orthorhombic titanium monosilicide [Cmmm], (1 0 0) surface plane, 5.4 Å thick film by PBEsol+DMFT => maximum long-time d-shell magnetic moment in the paramagnetic phase 0.317 Bohr magnetons, max. instantaneous d moment 1.670 Bohr magnetons, quasiparticle mass enhancement 1.272
orthorhombic ytterbium chromite [Pnma] by PBEsol => lattice constant b 7.408 Å [experiment: a = 5.489, b = 7.471, c = 5.183 Å (powder, X-ray diffraction, on the paper's own axes)]
TaNi3, (0001) film, about 13 Å thick, with Fe for the outermost Ni by r2SCAN => magnetic moment 0.45 μB/atom
orthorhombic YIr2B2 [Fddd], (0 1 0) surface plane, 9.2 Å thick film by r2SCAN => electron work function 4.61 eV
Be3Cd2Zn2Se7 [Cm] by HSE06 => calculated largest spacing between adjacent energy levels near the Fermi level 2.207 eV, calculated gap between the highest occupied and lowest unoccupied levels 2.207 eV
monoclinic Sr2InSbO6 [P21/c], Cl replacing O (site 3 of 3), site fraction 1/24 by SevenNet-0+D3(BJ) (machine-learned potential) => substitution energy 2.47 eV
rhombohedral tantalum disulfide [R-3m], Zn replacing Ta, 25% Zn doping by r2SCAN+D3(BJ) => cell parameter a 3.348 Å, unit-cell parameter c 35.55 Å, average nearest-neighbor distance at the 6-coordinate dopant site 2.428 Å, change in average atomic volume -1.937 %
hexagonal ZrTaW4 [P63mc] by HISS => V/N 17.8 Å³/atom
cubic TiCo7 [Fm-3m], neutral vacancy on the Co sublattice (next to 12 Co), 32-atom supercell by PBEsol+DMFT => maximum long-time d-shell magnetic moment in the paramagnetic phase 0.635 Bohr magnetons, max. instantaneous d moment 1.621 Bohr magnetons
fcc thulium by r2SCAN => calculated bandgap energy 0.00 eV [experiment: Tm (P63/mmc): band gap = 0 eV (a metal, no gap)]
monoclinic Au3CuIn [P21/c] by HISS => near-Fermi-level density of states (DOS, window half-width ≈ 0.4 eV) 0.222 states/eV per atom
orthorhombic TiMnSb [Pnma] by r2SCAN+rVV10 (remark: doubtful) => near-Fermi-level density of states (DOS, window half-width ≈ 0.4 eV) 0.475 states/eV per atom, near-EF spin polarization -44.30 %, largest on-site spin moment 3.474 Bohr magnetons
Ba2LaTi2O7 [I4/mmm], neutral O vacancy (site 2 of 3), 24-atom cell by MVS => near-Fermi-level density of states (DOS, window half-width ≈ 0.4 eV) 0.315 states/eV per atom
tetragonal Fr2NiO2 [I4/mmm], Cl replacing O, site fraction 1/10 by r2SCAN => cell parameter a 4.544 Å, unit-cell parameter c 14.07 Å, average distance from the impurity site to its closest neighbour 2.122 Å, change in average atomic volume 3.973 %
LiMgInO3 [Imm2], (010) surface, 10.7 Å film by HSE06 => IP 6.26 eV
monoclinic Li2AlPt3Pd6 [C2/m] by r2SCAN-L => V/N 14.7 Å³/atom